Simulation summary

## ZnAs in Pbca
vdW-DF2 results
volume: 23.6 Å³ per atom
lab value: volume 19.46 Å³/atom (100 K, diffraction)

## Mg48Si34O85(OH)62 in Pm
RPBE results
calculated band gap: 4.45 eV